{"formula": "monoclinic Sr3Hf3Al16", "sg": "#12", "case": "-2% biaxial strain parallel to (001)", "xc": "PBE", "volume [Å3/atom]": 20.4}
{"formula": "orthorhombic ZrMn2Fe4Al6", "sg": "#71", "xc": "PBE", "volume [Å3/atom]": 13.9}
{"formula": "cubic MgPb2TeO6", "sg": "#225", "case": "+0.5% biaxial strain parallel to (001)", "xc": "PBE", "volume [Å3/atom]": 13.2, "expt.": "unstrained MgPb2TeO6 (Fm-3m): volume = 12.72 Å³/atom (diffraction)"}
{"formula": "CsSnI2Br", "sg": "Imma", "case": "Imma order", "xc": "PBEsol", "volume [Å3/atom]": 43.5}
{"formula": "triclinic Ge2SnSiO8", "sg": "#1", "xc": "MACE-MPA-0 (machine-learned potential)", "volume [Å3/atom]": 18.1}
{"formula": "monoclinic VW3Ge2Si6", "sg": "#8", "case": "-1% biaxial strain parallel to (100)", "xc": "PBEsol", "volume [Å3/atom]": 13.4}
{"formula": "monoclinic Ag2PdSn", "sg": "#6", "xc": "PBE", "volume [Å3/atom]": 18.3}
{"formula": "monoclinic GePb5C5Sn", "sg": "#8", "xc": "PBE+D3", "volume [Å3/atom]": 20.6}